[DFT (PBEsol)] γ′-Ni3Al in Pm-3m, +1.6% uniaxial strain along [001]: mean atomic volume = 10.9 Å³/atom
[MACE-MPA-0 (machine-learned potential)] monoclinic KO3Cl: mean atomic volume = 19.1 Å³/atom; vs expt.: volume = 17.05 Å³/atom (diffraction)
[DFT (PBE)] Tm2LaNi2Sn7 intermetallic in Cmmm, orthorhombic: mean atomic volume = 23.9 Å³/atom
[optB88-vdW] PbSiP2 in R3m, +1.6% biaxial strain in the (0001) plane: mean atomic volume = 28.0 Å³/atom
[SevenNet-0 (machine-learned potential)] Ag2In4Sn in I4mm, +1.6% biaxial strain in the (100) plane: mean atomic volume = 24.6 Å³/atom
[DFT (PBEsol)] Cr5P4I4 in P3m1, +3% biaxial strain in the (0001) plane: mean atomic volume = 21.5 Å³/atom
[MEAM (force field)] 3C-SiC, -0.5% [001] uniaxial strain: mean atomic volume = 10.3 Å³/atom; vs expt.: unstrained SiC (F-43m): volume = 10.35 Å³/atom (diffraction)
[CHGNet 0.3.0+D3(BJ) (machine-learned potential)] orthorhombic ZnGeN2, +1.2% (001) biaxial strain: mean atomic volume = 11.5 Å³/atom; vs expt.: unstrained ZnGeN2 (Pna21): volume = 11.40 Å³/atom (diffraction)
[rev-vdW-DF2] hafnium carbide (HfC) in P3m1, trigonal: mean atomic volume = 14.2 Å³/atom
[DFT-LDA] Ni3Al4 intermetallic in C2/m, monoclinic, +0.5% [001] uniaxial strain: mean atomic volume = 13.5 Å³/atom
[DFT (PBEsol)] CaCN2 in R-3m: mean atomic volume = 14.3 Å³/atom; vs expt.: volume = 14.54 Å³/atom (diffraction)
[PBE+D3(BJ)] zinc tin oxide (ZnSnO2) in P4mm, tetragonal: mean atomic volume = 16.8 Å³/atom